Simulation summary

Ba2HgO2Br2 (C2/m), +2.4% uniaxial strain along [001] by LDA => calculated smallest direct gap 3.531 eV
KSnH (Ama2) by r²SCAN0 => calculated smallest direct gap 1.668 eV
AgLi2LaP2 (P-3m1), -1.5% uniaxial strain along [0001] by evGW0@r²SCAN => calculated smallest direct gap 0.713 eV
MgLu2O4 (Cmce), on the lattice of MgLa2O4 by r2SCAN => calculated smallest direct gap 3.483 eV
SrC2 (C2/m) by HSE06 => calculated smallest direct gap 3.993 eV
SnTiO3 (P21/m) by PBEsol => calculated smallest direct gap 2.072 eV
CsLiCdS2 (I-4m2) by HSE06 => calculated smallest direct gap 3.203 eV
Li2InGaTe4 (I-42m) by HSE06 => calculated smallest direct gap 1.598 eV, hole mass (harmonic mean over directions) 0.372 m_e
Al4P3Sb (Amm2), -3.6% uniaxial strain along [100], other dimensions held by r2SCAN => calculated smallest direct gap 0.365 eV
BaMg2PAs (P3m1) by GW (G0W0@HSE06) => calculated smallest direct gap 2.712 eV
CuAgB2S4 (I-4), -1.2% biaxial strain in the (100) plane by r²SCANh => calculated smallest direct gap 2.871 eV, energy relative to the unstrained cell 2.112 meV/atom, mean in-plane stress, positive in tension -1.877 GPa
Ge2BiSbSe5 (R3m) by HSE06 => calculated smallest direct gap 0.364 eV
NaCl-type baria by r2SCAN => calculated smallest direct gap 2.370 eV [observed: smallest direct gap = 3.98 eV (NaCl type, single crystal, 2 K, direct gap at X point)]
1T-hafnium(IV) selenide, -3.6% biaxial strain in the (0001) plane, other dimensions held by r²SCAN0 => calculated smallest direct gap 2.800 eV [observed: unstrained HfSe2 (1T, P-3m1): smallest direct gap = 2.02 eV (reflectivity)]
BaSrAgBi (F-43m), at 4 GPa by BLYP => calculated smallest direct gap 0.619 eV
GeClI (Pnma) by HSE06 => calculated smallest direct gap 3.250 eV
PbZn2HgSe2Te2 (Cm) by LDA => calculated smallest direct gap 1.006 eV
Pb2Hg4STe5 (P3m1) by r²SCAN+rVV10+SOC (remark: doubtful: the gap is so narrow that the bands may be crossed or inverted) => calculated smallest direct gap 0.177 eV
magnesium germanium nitride (MgGeN2) (R-3m), +1% uniaxial strain along [11-20], other dimensions held by HSE06@PBE => calculated smallest direct gap 4.024 eV [observed: MgGeN2 (Pna21): band gap = 4.28 eV (film, optical transmittance)]
Ga2AlSb3 (Pmm2) by LDA => calculated smallest direct gap 0.231 eV
InGaAs2O8 (P-1), on the lattice of InGaSb2O8 by HSE06 => calculated smallest direct gap 1.448 eV
RbBeCl3 (Cmc21) by HSE06 => calculated smallest direct gap 6.816 eV
Ag2Se3Mo3O16 (C2) by DD-RSH-CAM+SOC => calculated smallest direct gap 5.019 eV
cubic perovskite strontium metasilicate, at 5 GPa by HSE06 => calculated smallest direct gap 5.787 eV